DFT results

CaMn2Sb2 (space group P-3m1, no. 164); LDA (remark: not the ground state); density of states within about 0.2 eV of the Fermi level: 1.264 states/eV per atom; spin polarisation near the Fermi level: -53.91 %; largest spin moment on one atom: 3.630 μB [experimental value: ordered moment 3.38 μB (for Mn, by neutron diffraction, on a powder, where another study found 2.8 μB)]
CaRuC (space group P4/nmm), on the lattice of CaFeC; LDA; density of states within about 0.2 eV of the Fermi level: 0.657 states/eV per atom
Ti4O5 (space group I4/m, no. 87), biaxially strained by -2% in the (001) plane; HSE06 (remark: doubtful); density of states within about 0.2 eV of the Fermi level: 0.242 states/eV per atom
rock-salt zirconium nitride, applied [001]–[110] shear of +2.25%; HSE06; density of states within about 0.2 eV of the Fermi level: 0.274 states/eV per atom; mean Fermi velocity: 12.11 10⁵ m/s
BaRu3Cu2 (space group P6/mmm); HSEsol; density of states within about 0.2 eV of the Fermi level: 0.645 states/eV per atom; shear modulus (Hill average): 36.72 GPa; Young's modulus (Hill average): 102.0 GPa; elastic constant C11: 212.2 GPa; elastic constant C12: 185.2 GPa; elastic constant C13: 86.99 GPa
Ta4Mo3 (space group I4/mmm, no. 139), +2% [100] uniaxial strain, lateral dimensions fixed; r²SCAN; density of states within about 0.2 eV of the Fermi level: 0.849 states/eV per atom; energy relative to the unstrained cell: 6.715 meV/atom; uniaxial stress, positive in tension: 6.661 GPa
Co6ZnGe (space group P4/mmm), spins ferromagnetic; HSE06; density of states within about 0.2 eV of the Fermi level: 0.404 states/eV per atom; spin polarisation near the Fermi level: -43.31 %; largest spin moment on one atom: 2.224 μB
CoGeOS (space group P4/nmm, no. 129); r2SCAN+rVV10; density of states within about 0.2 eV of the Fermi level: 0.458 states/eV per atom
NbNi5 (space group F-43m, no. 216), at p = 6 GPa; LDA; density of states within about 0.2 eV of the Fermi level: 0.727 states/eV per atom
La2Co (space group R-3m, no. 166); r²SCAN; density of states within about 0.2 eV of the Fermi level: 0.998 states/eV per atom; mean Fermi velocity: 3.825 10⁵ m/s
ZrNi3Ge2Si2 (space group Pm, no. 6), applied [010]–[100] shear of +3.6%; GGA-PBEsol; density of states within about 0.2 eV of the Fermi level: 0.423 states/eV per atom; energy relative to the unstrained cell: 3.402 meV/atom; shear stress: 2.210 GPa
Sr5Ag (space group P4/mmm, no. 123), biaxially strained by -2% in the (100) plane; TM; density of states within about 0.2 eV of the Fermi level: 1.097 states/eV per atom
Pt5Cu2Ni (space group R-3m, no. 166); BEEF-vdW; density of states within about 0.2 eV of the Fermi level: 1.079 states/eV per atom; spin polarisation near the Fermi level: -10.23 %; largest spin moment on one atom: 0.695 μB
Hf3Co4Al (space group R-3m, no. 166); GGA-PBEsol; density of states within about 0.2 eV of the Fermi level: 0.588 states/eV per atom; spin polarisation near the Fermi level: 8.52 %; shear modulus (Hill average): 78.29 GPa; Young's modulus (Hill average): 204.0 GPa; elastic constant C11: 280.8 GPa; elastic constant C12: 118.2 GPa
CaScSb2 (space group I4/mmm); r²SCAN; density of states within about 0.2 eV of the Fermi level: 0.716 states/eV per atom; shear modulus (Hill average): 22.15 GPa; Young's modulus (Hill average): 55.26 GPa; elastic constant C11: 67.04 GPa; elastic constant C12: 27.40 GPa; elastic constant C13: 18.62 GPa
Fe7InN2 (space group Fm-3m, no. 225), biaxially strained by +1.5% in the (001) plane; MS-PBEl; density of states within about 0.2 eV of the Fermi level: 0.567 states/eV per atom; spin polarisation near the Fermi level: -46.08 %; largest spin moment on one atom: 3.134 μB
ScTa3 (space group Fm-3m, no. 225); BEEF-vdW; density of states within about 0.2 eV of the Fermi level: 1.647 states/eV per atom; mean Fermi velocity: 3.690 10⁵ m/s
TiRh2Al5 (space group Cm, no. 8), +1.6% [001] uniaxial strain, lateral dimensions fixed; r2SCAN+D3(BJ); density of states within about 0.2 eV of the Fermi level: 0.486 states/eV per atom; energy relative to the unstrained cell: 2.899 meV/atom; uniaxial stress, positive in tension: 3.871 GPa
V5Mn4Cu (space group P4/mmm, no. 123), at p = 3 GPa; v2-sregTM; density of states within about 0.2 eV of the Fermi level: 0.537 states/eV per atom
LuGe (space group Cmcm); GGA-PBEsol; density of states within about 0.2 eV of the Fermi level: 0.431 states/eV per atom; mean Fermi velocity: 5.286 10⁵ m/s; shear modulus (Hill average): 59.18 GPa; Young's modulus (Hill average): 146.3 GPa; Poisson's ratio (Hill average): 0.236; longitudinal speed of sound in a polycrystal: 4.123 km/s
Ti4MoRu3 (space group P4/mmm, no. 123); LDA; density of states within about 0.2 eV of the Fermi level: 0.635 states/eV per atom
W3Si2 (space group P4/mbm, no. 127); optB86b-vdW; density of states within about 0.2 eV of the Fermi level: 0.503 states/eV per atom
Ba2Ag3Se2Te2 (space group I4/mmm, no. 139); WC; density of states within about 0.2 eV of the Fermi level: 0.151 states/eV per atom
ZrMnCoSn (space group F-43m, no. 216); GGA-PBEsol; density of states within about 0.2 eV of the Fermi level: 0.315 states/eV per atom; mean Fermi velocity: 1.529 10⁵ m/s; shear modulus (Hill average): 94.61 GPa; Young's modulus (Hill average): 241.9 GPa; elastic constant C11: 310.8 GPa; elastic constant C12: 117.4 GPa